First-principles data

Crystal	Space group	System	Method	Remark	Result	lab value
rubidium lanthanum tungstate	C2/m, No. 12	point defect V<sub>O</sub><sup>0</sup>	r2SCAN	-	vacancy-induced change in total magnetic moment 0.00 μ_B	-
U2V2O11	P21/c	(100) surface	r2SCAN	-	surface formation energy 0.30 J m⁻²	-
η-carbide Al<sub>2</sub>NiTi<sub>3</sub>C	-	point defect F<sub>i</sub>	r2SCAN	-	E<sub>b</sub> of one added F atom 3.49 eV; relaxation volume Ω<sub>rel</sub> of an interstitial fluorine atom 1.5 Å^3; change in the cell's net magnetic moment due to a single fluorine interstitial 0.00 μ_B	-
BaGe2O5	Cmce	-	r2SCAN+rVV10	-	crystal elongation from the Wulff construction 1.136; particle flatness (Wulff model) 1.85; largest {hkl} Wulff area fraction 46 %; area-weighted mean surface energy from the Wulff construction 0.88 J m⁻²; 5 nm particle formation energy -2.223 eV per atom; sphericity of the equilibrium crystal shape 0.84	-
CdAg<sub>2</sub>GeTe<sub>3</sub>Se	Cm, No. 8	-	HSE06	-	computed direct gap E<sub>g</sub>^dir 0.63 eV	-
Nb<sub>2</sub>HfUC<sub>4</sub>	R3m, No. 160	-	r2SCAN	the magnetic order is undecided	net magnetization 0.18 μB/atom	-
In<sub>3</sub>AgAs<sub>2</sub>Te<sub>2</sub>	P-4m2, No. 115	-	r2SCAN+rVV10	-	D<sub>calc</sub> 5.80 g/cc; ΔE vs. competing phases 10 meV per atom; crystal binding energy relative to isolated atoms 3.11 eV per atom; density of states at the Fermi level 0.00 per eV per atom	-
SnSi<sub>31</sub>O<sub>64</sub>	C2, No. 5	-	r2SCAN	-	computed E<sub>g</sub> 5.16 eV	-
Hf<sub>2</sub>LiNa<sub>3</sub>S<sub>6</sub>(10-1) surface	C2/m, No. 12	-	r2SCAN	-	surface formation energy 0.48 J m⁻²	-
In<sub>2</sub>Ag<sub>2</sub>GeS<sub>6</sub>	Cc, No. 9	-	r2SCAN+rVV10	-	V/N 22.9 Å³ per atom	-
ScO2	C2/m	-	r2SCAN	-	G 95 GPa; modulus of elasticity in tension 244 GPa	-
NaMgAs	P4/nmm	-	r2SCAN+rVV10	-	V/N 22.5 Å³ per atom	volume = 23.26 Å³/atom (diffraction)
holmium titanate	Fd-3m, No. 227	-	r2SCAN	-	V/N 11.6 Å³ per atom	-
CoBa<sub>2</sub>O<sub>4</sub>	Pnma, No. 62	-	r2SCAN	-	crystal elongation from the Wulff construction 1.02; particle flatness (Wulff model) 1.16; largest {hkl} Wulff area fraction 24 %; area-weighted mean surface energy from the Wulff construction 0.71 J m⁻²; 5 nm particle formation energy -2.196 eV per atom; sphericity of the equilibrium crystal shape 0.923	-
Bi<sub>3</sub>In<sub>5</sub>(110) surface	I4/mcm, No. 140	-	r2SCAN+rVV10	-	workfunction 4.00 eV	-
Hf2TiO6	Pbcn	(110) surface	r2SCAN	-	surface formation energy 1.40 J m⁻²	-